Simulation summary

Task: estimate the HSE06@PBE result for wurtzite gallium arsenide (P63mc) (+1.5% uniaxial strain along [0001]).
Answer: calculated band-gap energy 0.9 eV
Measurements on unstrained GaAs (phase not stated) find a band gap of 1.42 eV (298 K, direct, intrinsic).

Task: estimate the HSE06@PBE result for cubic BaZrO3 (Pm-3m) (-1.6% uniaxial strain along [110]).
Answer: calculated band-gap energy 4.9 eV
Experiment gives unstrained BaZrO3 (cubic perovskite, Pm-3m) a band gap of 5.3 eV.

Task: estimate the PBE+rVV10L+U result for AgCr2CuO4 (C2/m) (+4.5% shear strain between [100] and [010]).
Answer: calculated band-gap energy 1.8 eV

Task: estimate the HSE06@PBE result for HfN8Si5 (I-4) (on the lattice of HfGe5N8).
Answer: calculated band-gap energy 3.7 eV

Q: What does DFT (PBEsol) give for CdSeTe3Zn3 (P3m1) (at 1.5 GPa)?
A: The calculated band-gap energy is 0.3 eV.

Task: estimate the mBJ result for Mg6S3SeTe2 (P31m) (+1% biaxial strain in the (0001) plane).
Answer: calculated band-gap energy 3.2 eV

Task: estimate the DFT (PBEsol) result for rock-salt yttrium nitride (+0.8% uniaxial strain along [110]) (remark: doubtful: the gap is so narrow that the bands may be crossed or inverted).
Answer: calculated band-gap energy 0.1 eV
When unstrained YN (Fm-3m) is measured, the band gap is 1.5 eV.

Q: What does PBE0@PBE give for a 2D slab of gallium(II) sulfide (GaS) (on the lattice of GaSe)?
A: The calculated band-gap energy is 3.2 eV.

Task: estimate the DFT (LDA) result for CuAl2-type RhZr2.
Answer: calculated band-gap energy 0.0 eV
Measurements on it find a band gap of 0 eV (a metal, no gap).

Q: What does DFT (LDA) give for a 2D slab of GaInSSe (-1% biaxial strain in its plane)?
A: The calculated band-gap energy is 1.4 eV.

Task: estimate the RPBE result for TiWO5 (Pmn21).
Answer: calculated band-gap energy 1.3 eV

Q: What does PBE0@PBE give for Hf2S6Zr (C2/m)?
A: The calculated band-gap energy is 2.3 eV.

Q: What does HSEsol give for zinc-blende gallium phosphide?
A: The calculated band-gap energy is 2.2 eV.
Experiment gives GaP (F-43m) a band gap of 2.35 eV (an indirect gap, at 1.3 K).

Task: estimate the DFT (PBE) result for beta-silicon nitride (P63/m).
Answer: calculated band-gap energy 4.4 eV
When Si3N4 (cubic spinel, Fd-3m) is measured, the band gap is 4.8 eV (powder, soft X-ray absorption and emission spectroscopy).

Task: estimate the PBEsol+SOC result for a 2D slab of GaInTe2.
Answer: calculated band-gap energy 1.1 eV

Q: What does PBE+D3(BJ) give for Hf3ZrS6Se2 (Cm) (-1.2% biaxial strain in the (100) plane)?
A: The calculated band-gap energy is 0.2 eV.